Simulation summary

Ga6N2P3As (P3m1) | PBEsol | cell volume per atom: 17 Å³ per atom
divanadium carbide (R-3m) | GAM | cell volume per atom: 11 Å³ per atom [experimental value: V2C (Pbcn): volume 10.99 Å³/atom (diffraction)]